Computed values

[r2SCAN] BaLaGaO4 in Cmc21, (100) surface: surface energy σ = 0.93 J/m^2
[r2SCAN] tetragonal Ba2Nb5O9 in #123: shear modulus G = 116 GPa, Young's modulus E = 290 GPa
[r2SCAN] orthorhombic TiGe in #62: r2SCAN electron-phonon resistivity at room temperature in the lowest-resistivity direction, including any SOC correction = 28.71 micro-ohm cm
[r2SCAN] orthorhombic Lu5Ge4 in #64: r2SCAN plasma frequency = 2.68 eV, r2SCAN square-wire resistivity ρ (w = 8 nm, T = 300 K) = 65.5 micro-ohm cm, electrical resistivity due to phonon scattering at 77 K, calculated with Ziman's formula and the r2SCAN functional = 11.95 micro-ohm cm, τ_Drude (300 K, r2SCAN) = 10.5 fs, temperature coefficient of the phonon-limited resistivity at room temperature in r2SCAN = 0.351 % per K, ratio of the largest to the smallest principal resistivity = 4.60
[r2SCAN] tetragonal Rh4Pd2In2C in #139: net magnetic moment μ = 0.08 Bohr magnetons per atom
[r2SCAN] CrB-type niobium monoboride: D_calc = 7.54 g cm⁻³, decomposition energy (negative if stable) = -49 meV per atom, cohesive energy of the solid = 7.16 eV per atom, N(EF) = 0.23 per eV per atom; vs experiment: density 7.5 g/cm³ (theoretical (X-ray) density)
[HSE06] CaGd4ON4 in I4/m: calculated band gap = 0.74 eV
[r2SCAN] tetragonal W2B (ditungsten boride) in #140, (101) face: surface energy σ = 3.50 J/m^2
[DD-r2SCANH] Tm4B6O15 in C2/c (remark: 4f levels left out): calculated band gap = 9.03 eV
[r2SCAN] monoclinic Zn2WO4 in #15: bulk elastic modulus = 92 GPa
[HSE06] spinel zinc ferrite in #227 (remark: without scattering by spins): κ_lat (a axis, 300 K, HSE06 BTE) = 17.49 W/m-K, b-axis lattice thermal conductivity at room temperature (HSE06, phonon BTE) = 17.49 W/m-K, lattice thermal cond. κ_latt ∥ c (T = 300 K, HSE06, Boltzmann eq.) = 17.49 W/m-K, κL,avg (300 K, isotopically pure, BTE, HSE06) = 17.67 W/m-K, largest principal value of the lattice thermal conductivity tensor at room temperature (HSE06, phonon BTE) = 17.49 W/m-K; vs experiment: thermal conductivity 0.0406 W/(cm K) (ceramic, 293 K, sintered at 1300 C), thermal conductivity 0.04 W/(cm K) (ceramic, 300 K, sintered at 1300 C, longitudinal heat flow)
[r2SCAN] pseudobrookite Ga2TiO5(043) surface: surface energy σ = 1.01 J/m^2
[r2SCAN+U] monoclinic GeVF5 in #15: calculated band gap = 1.40 eV
[r2SCAN] cubic ZrMnPt6 in #225: V/N = 15.7 Å³/atom
[r2SCAN with spin-orbit coupling] zinc-blende cadmium sulfide: r2SCAN valence-band split-off energy = 0.038 eV, VB-edge spin splitting Δv from r2SCAN = 0.000 meV, spin splitting at the bottom of the conduction band with the r2SCAN meta-GGA = 0.000 meV, linear spin-splitting coefficient at the conduction band minimum (r2SCAN) = 0.00 eV Å, Rashba contribution to the spin texture at the conduction band edge (r2SCAN) = 0.00 %
[evGW0 from r2SCAN] orthorhombic Ba2MgS3 in #62: smallest direct gap from eigenvalue self-consistent GW0 = 4.21 eV
[r2SCAN] orthorhombic Ir2ZrSi in #63: heat of formation = -1.01 eV per atom
[r2SCANh] cubic Sn6SiO8 in #216: heat of formation = -1.66 eV per atom
[r2SCAN] M'-gadolinium tantalate: maximum local magnetic moment = 6.87 Bohr magnetons, magnetisation μ0M = 0.00 T, FM stabilisation energy against the most favourable competing order = -1 meV per magnetic atom; vs experiment: GdTaO4 (C2/c): saturation moment per atom 1.147 μB (powder, saturating magnetisation at 2 K and 9 T)
[DD-r2SCANH with spin-orbit coupling] PtIn6Ga2O8 in Fm-3m: calculated band gap = 1.73 eV
[r2SCAN] Lu2Se in P63/mmc: V/N = 25.6 Å³/atom
[r2SCAN] La2Ni4CuSb3 in P-4m2, (100) surface, no spin: surface energy σ = 1.21 J/m^2
[r2SCAN] monoclinic Ag8Au3 in #12: shear modulus G = 30 GPa, Young's modulus E = 84 GPa
[r2SCAN] tetragonal CaLa4N4 in #87: bulk elastic modulus = 82 GPa